Computed values

| crystal | symmetry | system | experimental value | method | remark | result |
|---|---|---|---|---|---|---|
| B1 cadmium selenide | - | +3.6% uniaxial strain along [111] | - | PBE | - | mean Fermi velocity 4.242 10⁵ m/s; energy relative to the unstrained cell 5.758 meV/atom; uniaxial stress, positive in tension 2.372 GPa |
| corundum-type gallium oxide | - | - | Ga2O3 (C2/m): volume 10.44 Å³/atom (273 K, diffraction) | PET-OMat-S (machine-learned potential) | - | volume 10 Å³ per atom |
| CdH₂O₄Si | Pm, No. 6 | - | - | AM05 | - | calculated smallest direct gap 2.585 eV |
| LaMnZn2 | P4/mmm | - | - | SevenNet-l3i5 (machine-learned potential) | - | shear modulus (Hill average) 25.67 GPa; Young's modulus (Hill average) 66.59 GPa; elastic constant C11 59.13 GPa; elastic constant C12 41.80 GPa; elastic constant C13 54.72 GPa; elastic constant C33 113.1 GPa |
| tantalum molybdenum carbide (Ta₃Mo₃C₄) | P3m1, No. 156 | +0.8% biaxial strain in the (0001) plane | - | PET-OMat-S (machine-learned potential) | - | energy relative to the unstrained cell 2.270 meV/atom; mean in-plane stress, positive in tension 3.648 GPa |
| vanadium tin sulfide (VSn₂S₆) | P3̄m1, No. 164 | - | - | rev-vdW-DF2 | - | density of states within about 0.2 eV of the Fermi level 0.329 states/eV per atom; spin polarisation near the Fermi level 84.34 %; largest spin moment on one atom 1.148 μB |
| CNa₆Te | P6̄m2, No. 187 | - | - | PET-MAD-S 1.6 (machine-learned potential) | - | volume 25 Å³ per atom |
| wurtzite indium arsenide | P6₃mc, No. 186 | - | - | PBE | - | lowest optical phonon at the zone centre (negative if imaginary) 38.17 cm⁻¹ |
| hafnium oxide (HfO₂) | P3₁21, No. 152 | - | HfO2 (P21/c): volume 11.53 Å³/atom (diffraction) | PBEsol | - | volume 24 Å³ per atom |
| indium gallium aluminum arsenide (InGaAlAs₃) | Cm, No. 8 | Cm order with 57% unlike pairs | - | PET-OMAD-S (machine-learned potential) | - | shear modulus (Hill average) 30.41 GPa; Young's modulus (Hill average) 78.12 GPa; highest zone-centre vibration of the computed cell 347.4 cm⁻¹; energy relative to the Cm order with 71% unlike pairs -0.346 meV/atom; Poisson's ratio (Hill average) 0.284; Vickers hardness (empirical estimate) 4.592 GPa |
| tetragonal copper(I) tetraiodomercurate(II) | - | -1.2% uniaxial strain along [110] | - | PBE | - | mean electron mass 0.18 electron masses |
| indium monotelluride (InTe) | I4/mcm, No. 140 | +3% biaxial strain in the (001) plane | - | LDA | without LO-TO splitting | top optical phonon 189 cm⁻¹ |
| Ca₂F₂O | Cmmm, No. 65 | at 1.5 GPa | - | r2SCAN | - | mean electron mass 0.65 electron masses |
| CGe₃Si₄ | P4̄3m, No. 215 | +3% biaxial strain in the (001) plane | - | revPBE | - | density of states at the Fermi level 0.076 states/eV per atom; energy relative to the unstrained cell 16.25 meV/atom; mean in-plane stress, positive in tension 4.408 GPa |
| ordered Mg₀.₅Zn₀.₅O | P3m1, No. 156 | -3.6% biaxial strain in the (0001) plane | - | rigid-ion Morse (force field) | - | volume 11 Å³ per atom |
| scandium indium oxide (ScInO₃) | R3c, No. 161 | - | - | RPBE | doubtful: it includes the strain energy of another functional's geometry | energy of formation -2.3 eV per atom |
| BrPSi | Ima2, No. 46 | +3% uniaxial strain along [001], other dimensions held | - | PBE+D3(BJ) | - | mean distance to the nearest neighbour 2.267 Å; shortest distance from P to its first shell of neighbours 2.155 Å; longest distance from P to its first shell of neighbours 2.155 Å |
| CoAgCu | Imm2 | at 3 GPa | - | PBEsol | doubtful: the average over energy may be far from the value at the Fermi level itself, and can even change the other way | density of states within about 0.2 eV of the Fermi level 1.363 states/eV per atom |
| Hg₂S₃SeZn₂ | P3m1, No. 156 | - | - | r2SCAN | without LO-TO splitting | top optical phonon 326 cm⁻¹ |
| Pt-Co-Ni-Al compound PtCoNiAl | P4mm, No. 99 | on the lattice of TiCoNiAl | - | PW91 | - | net moment 0.4 μB per atom |
| niobium titanium oxide (NbTi₃O₈) | C2/m, No. 12 | -2% biaxial strain in the (001) plane | - | GFN1-xTB (tight binding) | - | volume 9 Å³ per atom |
| dolomite-type MgCdC2O6 | R-3 | +3.6% shear strain between [1-100] and [0001] | - | MACE-MPA-0 (machine-learned potential) | - | energy relative to the unstrained cell 1.622 meV/atom; shear stress 1.343 GPa |
| GeSi2N4 | Pm | -3.6% biaxial strain in the (100) plane | - | LDA | - | lattice constant a 7.795 Å; lattice constant b 2.845 Å; lattice constant c 7.449 Å; density 4.212 g/cm³; mean distance to the nearest neighbour 1.718 Å; shortest distance from Si to its first shell of neighbours 1.692 Å |
| cesium lead bromide (CsPbBr₃) | I4/mcm, No. 140 | - | - | RPBE | doubtful: it includes the strain energy of another functional's geometry | energy relative to the Pm-3m structure -7.31 meV/atom |